DFT results

FeCoPt in No. 74 / r2SCAN / ΔE_f: -0.17 eV atom⁻¹
W5Pd2Si10Bi2 in No. 139 / r2SCAN / ΔE_f: -0.21 eV atom⁻¹
PtGa in P63/mmc / r2SCAN / ΔE_f: -0.71 eV atom⁻¹ [experimental value: PtGa (P213): formation enthalpy = -114.6 kJ/mol (298 K, direct synthesis calorimetry)]
Rb2PdTe in No. 63 / HSE06 / ΔE_f: -0.83 eV atom⁻¹
Y4Cr2NbSbO14 in No. 17 / r2SCAN+U / ΔE_f: -3.18 eV atom⁻¹
Li2SrGeTe4 in I-42m / HSE06+D3 / ΔE_f: -0.97 eV atom⁻¹
Zn5Ga12O2N14 in No. 6 / r2SCAN / ΔE_f: -0.65 eV atom⁻¹
ErMg2S3 in P-3m1 / r2SCAN / ΔE_f: -1.79 eV atom⁻¹
Ag4Zn in No. 198 / r2SCAN / ΔE_f: -0.01 eV atom⁻¹
CaO2 in No. 64 / rev-vdW-DF2 / ΔE_f: -2.15 eV atom⁻¹ [experimental value: CaO2 (CaC2 type, I4/mmm): formation enthalpy = -157.5 kcal/mol (298 K)]
IrSi3As3 in Cmc21 / r2SCAN / ΔE_f: -0.32 eV atom⁻¹
KPo4Te3 in No. 123 / r2SCAN+rVV10 / ΔE_f: -0.21 eV atom⁻¹
NaAlGe2Si in No. 156 / r2SCAN+rVV10 / ΔE_f: -0.01 eV atom⁻¹
Cd2GeTe2Se in R3m / r2SCAN+rVV10 / ΔE_f: -0.39 eV atom⁻¹
L-SbOF in Pnma / r2SCAN / ΔE_f: -1.88 eV atom⁻¹
MgCrRhO4 in No. 74 / r2SCAN+U / ΔE_f: -2.11 eV atom⁻¹
K3C4S in No. 156 / r2SCAN+rVV10 / ΔE_f: -0.47 eV atom⁻¹
La3GeSe2 in No. 71 / r2SCAN+rVV10 / ΔE_f: -1.93 eV atom⁻¹
SrPt2Si in No. 166 / r2SCAN / ΔE_f: -0.90 eV atom⁻¹
LiCa2N8 in No. 123 / r2SCAN / ΔE_f: -0.39 eV atom⁻¹
paraelectric LiTaO3 / r2SCANh / ΔE_f: -2.94 eV atom⁻¹ [experimental value: LiTaO3 (rhombohedral, R3c): formation enthalpy = -1416 kJ/mol (powder, 298 K, oxide melt solution calorimetry with thermochemical cycle)]
PbBi2S4 in No. 166 / r2SCAN+rVV10 / ΔE_f: -0.49 eV atom⁻¹
LiZrSe2 in No. 227 / r2SCAN / ΔE_f: -1.52 eV atom⁻¹
YScTe2 in No. 164 / r2SCAN / ΔE_f: -1.44 eV atom⁻¹